## HfO2: monoclinic HfO2 with 1 N, 1 Si and 1 H added, and 1 O removed, in charge state +2, structure b4ceb3
Our DFT code (PBEsol) results
energy from the start: -0.01 eV

## solid solution of 10 mol% WSe2 in WS2, Nb-doped at a level of 10^20.56 cm⁻³, grown under hydrogen (10^−4 bar, 1100 °C, anion share 0.77) and thermally annealed at 550 °C
Our DFT code (r²SCAN) results
remark: hydrogen from H2 or its compound with the anion, whichever gives it the lower chemical potential; in holes, at the solubility limit
log10 of the doping limit per cm³: 20.88

## RhOF (P2_1/c)
r2SCAN meta-GGA results
bulk modulus: 173 GPa

## zirconium copper silicide (ZrCuSi2) (Imm2), without spin polarization
r2SCAN meta-GGA results
volume: 15.8 Å³/atom

## 1T'''-molybdenum disulphide, (11-21) slab
r²SCAN+rVV10 results
remark: may be polar
surface energy: 0.63 J/m2

## TiSb2 (I4/mcm), (211) surface
DFT (PBE) results
work function: 4.28 eV

## intermetallic Th2Ru2In (P4/mbm), (2 0 1) slab
RPBE results
adsorption energy of N by RPBE: -0.47 eV

## intermetallic Sc2Ru (I4/mcm)
DFT (PBE) results
density: 5.29 g/cm³
energy above competing phases: -7 meV/atom
cohesive energy: 5.43 eV/atom
states at Fermi level: 0.66 per eV per atom

## rubidium nickel sulfide (RbNi3S3) (Fmmm), (0 1 1) slab
DFT (PBE) results
surface energy: 0.33 J/m2

## tetragonal dimolybdenum nitride
r2SCAN meta-GGA results
formation energy: -0.32 eV/atom
experimental value: formation enthalpy = -0.283 eV per atom (at 298 K, by combustion calorimetry)

## beryllium silicon nitride (BeSiN2) (P4_12_12)
r2SCAN meta-GGA results
density: 3.12 g/cm³
cohesive energy: 5.88 eV/atom
experimental value: BeSiN2 (wurtzite, P63mc): density = 3.24 g/cm³ (X-ray density)

## Sr2CoSbO6 (P-1), neutral O vacancy, O-rich
r2SCAN meta-GGA results
formation energy: 2.84 eV

## β-pentalithium aluminate
PET-MAD corrected by r²SCAN, by classical dynamics results
activation energy of Li's diffusion with 2% of its sites empty, in dynamics under a potential corrected by DFT: 0.42 eV
log10 of Li's tracer diffusion coefficient (or its upper limit) at 600 K with 2% of its sites empty, in dynamics under a potential corrected by DFT: -7.16 cm²/s
log ionic conductivity of Li (or its upper limit) at 600 K with 2% of its sites empty: -1.75 log₁₀ of S/cm

## rubidium sodium palladium fluoride (Rb2NaPdF5) (I4mm)
r2SCAN meta-GGA results
volume: 17.7 Å³/atom

## intermetallic NbRh4 (R-3m)
DFT (PBE) results
volume: 14.8 Å³/atom

## InAs with Be impurities at 10^18.85 cm⁻³, grown at 900 °C under conditions corresponding to 0.5 on a scale from anion-poor (0) to anion-rich (1)
VASP (PBEsol) results
remark: in holes, at the solubility limit
log10 of the doping limit per cm³: 20.28

## LiNbB2O6 (P2_1)
r2SCAN meta-GGA results
formation energy: -2.64 eV/atom

## ZnTe with dopant densities of 10^18.8 cm⁻³ for P and 10^17.5 cm⁻³ for S after growth at 1000 °C with anion share 0.1
VASP (PBEsol with hybrid band edges) results
remark: in holes, at the solubility limit
log10 of the doping limit per cm³: 19.42

## silver aluminium selenide (AgAlSe2) (P3m1), (11-20) slab
r²SCAN+rVV10 results
surface energy: 0.46 J/m2

## cadmium tin chloride (CdSn2Cl6) (R-3m), (0001) slab, alternative termination
r²SCAN+rVV10 results
surface energy: 0.10 J/m2

## CeAgSi (P-62m)
r2SCAN meta-GGA results
magnetic moment: 0.00 μB/atom

## GaN with Mg impurities at 10^15.2 cm⁻³, grown at 800 °C under conditions corresponding to 1 on a scale from anion-poor (0) to anion-rich (1)
HSE (33% exact exchange) results
acceptor level: 0.461 eV

## barium niobium molybdenum phosphide (Ba2NbMo3P4) (P4_2/mcm)
DFT (PBE) results
volume: 21.3 Å³/atom

## sodium silver tantalum sulfide (NaAg2TaS4) (I-42m)
r²SCAN+rVV10 results
density: 5.34 g/cm³
energy above competing phases: 20 meV/atom
cohesive energy: 4.31 eV/atom